Computed values

Task: estimate the r2SCAN meta-GGA result for Fe2EuP2 (space group I4/mmm) (remark: doubtful: it relaxed to a cell whose proportions differ from the given one's by over 8%).
Answer: atomic volume 16 Å3/atom

Experimentally, undoped NbCrSr2O6 (Fm-3m) has a band gap of 2.36 eV (diffuse reflectance).
Task: estimate the HSE06 hybrid DFT result for a nitrogen-for-oxygen substitution (5-fold site) in NbCrSr2O6 (space group C2/m) (1 out of 18) (remark: not the ground state; doubtful).
Answer: theoretical max. energy gap near EF 1.366 eV

Q: What does r2SCAN+SOC give for a sulfur-for-nitrogen substitution (site 1 of 5) in Nb4Ta3C2N5 (space group P3m1) (20% S substitution)?
A: The electronic density of states near the Fermi level (within about 0.4 eV) is 0.343 states/eV per atom.

Q: What does optB88-vdW give for a neutral vacant molybdenum site in MoTa3 (space group P4/nmm) (supercell of 32 atoms)?
A: The electronic density of states near the Fermi level (within about 0.4 eV) is 1.049 states/eV per atom.

Q: What does HSEsol give for the (001) surface of NiTa2O6 (space group P42/mnm) (4.5 Å film)?
A: The maximum site-projected spin moment is 1.753 μB.

Task: estimate the DFT-LDA result for a (11-20)-oriented surface of AgCo2Ru (space group P3m1) (5.3 Å slab).
Answer: work function 4.4 eV

Q: What does AM05 give for a neutral vacant chromium site in cubic Laves phase Cr2Hf (24-atom supercell, Hf-rich conditions) (remark: doubtful: it includes the strain energy of another functional's geometry)?
A: The formation energy E_f is 3.7 eV.

Q: What does r2SCAN meta-GGA give for Al4Sc4GaYN10 (space group C2)?
A: The harmonic average of the effective mass of holes over crystal directions is 0.501 m_0 and the ΔH_mix relative to YSc2Al2N5 (C2/m) and GaSc2Al2N5 (C2/m) is 0.445 meV/atom.

Q: What does HSE03 give for a sheet of Ni2TeSe3?
A: The work function is 4.8 eV.

Task: estimate the DFT (PBEsol) result for a neutral vacant platinum site in a sheet of PtAcI (supercell of 24 atoms).
Answer: EA 4.3 eV

As measured, HfS2 (hexagonal, P-3m1) has a density of 6 g/cm³.
Q: What does r2SCAN meta-GGA give for HfS2 (space group Fd-3m)?
A: The theoretical density is 5.848 g/cm³, the average nearest-neighbour interatomic distance is 2.543 Å and the average distance between Hf and its 6 nearest neighbours is 2.543 Å.

Q: What does r2SCAN meta-GGA give for a chlorine-for-selenium substitution in Ga2SeTe2 (space group Cc) (1 out of 6)?
A: The a-axis lattice constant is 12.49 Å, the lattice constant b is 7.159 Å, the lattice parameter c is 7.959 Å, the average distance from the impurity site to the 2 nearest atoms is 2.408 Å and the relative change in mean atomic volume is 0.914 %.

Q: What does MS-PBEl give for a (11-20)-oriented surface of NiMg2Si (space group P63/mmc) (6.1 Å slab) (remark: doubtful: it includes the strain energy of another functional's geometry)?
A: The surface energy σ is 1.1 J/m^2.

Task: estimate the DFT-LDA result for Ru3V2 (space group I4/mmm).
Answer: electronic density of states near the Fermi level (within about 0.4 eV) 0.931 states/eV per atom

Task: estimate the r2SCAN meta-GGA result for a (11-20)-oriented surface of NbZnF6 (space group P312) (10.0 Å slab).
Answer: average nearest-neighbour interatomic distance 1.927 Å, separation of the film's two opposite outermost atomic planes 10.37 Å and shortest nearest-neighbor distance 1.776 Å

Q: What does HSE06 hybrid DFT give for a (010)-oriented surface of In2Te (space group Cmcm) (19.4 Å slab) (remark: doubtful: it includes the strain energy of another functional's geometry)?
A: The surface energy σ is 0.3 J/m^2.